Calculated properties

B2 ZnY
functional: PET-MAD-S 1.6 (machine-learned potential)
atomic volume: 22.7 Å³ per atom
measured: volume 22.90 Å³/atom (diffraction)

MnCuAl4 (I422)
functional: DFT-PBE
atomic volume: 15.4 Å³ per atom

Cu3Au (P-6m2)
functional: EAM (force field)
atomic volume: 13.5 Å³ per atom
measured: Cu3Au (Pm-3m): volume 13.08 Å³/atom (diffraction)

NbV2WSi8 (Pmmm)
functional: DFT-PBE
atomic volume: 13.5 Å³ per atom

BiAuSe2 (P3m1)
functional: PET-OMat-S (machine-learned potential)
atomic volume: 31.9 Å³ per atom

VAsBr (Cmmm), at 1 GPa
functional: DFT-PBEsol
atomic volume: 20.4 Å³ per atom

MgGeN2 (P3m1)
functional: MACE-MPA-0 (machine-learned potential)
atomic volume: 12.5 Å³ per atom

Ga2Pt6Gd3 (Im-3m)
functional: PBE+U
atomic volume: 20.0 Å³ per atom

rock-salt HfC (Fm-3m)
functional: DFT-PBEsol
atomic volume: 12.3 Å³ per atom

GeWO5 (Pm)
functional: DFT (r2SCAN)
atomic volume: 11.3 Å³ per atom

Al2Ga3N2Sb3 (Imm2)
functional: PBE+D3
atomic volume: 20.7 Å³ per atom

rutile MgF2 (P4_2/mnm)
functional: DFT-PBE
atomic volume: 11.4 Å³ per atom
measured: volume 10.73 Å³/atom (diffraction)

SiGe (Pmma)
functional: PET-MAD-S 1.6 (machine-learned potential)
atomic volume: 21.4 Å³ per atom

B2 ZrCu
functional: MACE-MPA-0 (machine-learned potential)
atomic volume: 17.5 Å³ per atom

ordered ZrW0.5Mo1.5N3 (P3m1)
functional: DFT (r2SCAN)
atomic volume: 10.7 Å³ per atom

Pt5CdAs (P4/mmm)
functional: DFT-PBE
atomic volume: 16.8 Å³ per atom

γ-Ag3SI
functional: PET-OMAD-S+D3(BJ) (machine-learned potential)
atomic volume: 21.1 Å³ per atom
measured: volume 23.27 Å³/atom (diffraction)

NbZr2HfO8 (Pmm2)
functional: DFT-PBE
atomic volume: 11.3 Å³ per atom

hexagonal AlYO3
functional: SevenNet-0 (machine-learned potential)
atomic volume: 12.1 Å³ per atom
measured: volume 12.34 Å³/atom (diffraction)

CrTiC2 (R-3m)
functional: DFT-PBE
remark: doubtful
atomic volume: 9.2 Å³ per atom

PdSi (Pm-3m)
functional: DFT-PBEsol
atomic volume: 13.8 Å³ per atom
measured: PdSi (Pnma): volume 14.51 Å³/atom (diffraction)

Sn3S2Se (P-3m1)
functional: DFT-PBE
atomic volume: 26.4 Å³ per atom

ordered PbS0.5Se0.5 (R-3m), (0001)-plane biaxial strain: +0.5%
functional: DFT-PBE
atomic volume: 29.2 Å³ per atom

CuW (P4/mmm)
functional: PET-MAD-S 1.6 (machine-learned potential)
atomic volume: 13.8 Å³ per atom